First-principles data

formula, symmetry, experiment, theory, V/N [Å3/atom]
monoclinic Y2MnNiSi2, "P2_1/m, No. 11", -, r2SCAN, 18.0
CuSe2, P1, CuSe2 (Pnnm): volume = 19.43 Å³/atom (diffraction), r²SCAN+rVV10, 23.0
monoclinic Ta3Ni2Ga, "C2/m, No. 12", -, r2SCAN, 14.5
VPdCuP2, P21/m, -, r²SCAN+rVV10, 13.4
cubic Sr3SnOS4, "Pa-3, No. 205", -, r2SCAN, 24.4
orthorhombic BaGeO2, "Cmcm, No. 63", -, HSE06, 20.1
triclinic La4Co5Ru, "P-1, No. 2", -, r2SCAN, 20.4
tetragonal Pb2TiO3, "I4mm, No. 107", -, r²SCAN+U+rVV10, 16.0
orthorhombic Sn2C, "Pmma, No. 51", -, r2SCAN, 28.9
rhombohedral Mg4V3O7, "R-3, No. 148", -, r²SCAN+U, 9.6
La4Zn5P, Pmmn, -, r2SCAN, 25.2
monoclinic Mn2Ni3Si3, "Pm, No. 6", -, r2SCAN, 12.0
monoclinic ordered In0.5GaAl0.5O3, "P2_1/m, No. 11", -, r2SCAN, 11.1
orthorhombic TiSi3, "Imma, No. 74", -, r2SCAN, 15.6
trigonal Mg3BiAs2P, "P-3m1, No. 164", -, r²SCAN+rVV10, 22.8
AlWO5, P21, -, r²SCAN+rVV10, 10.8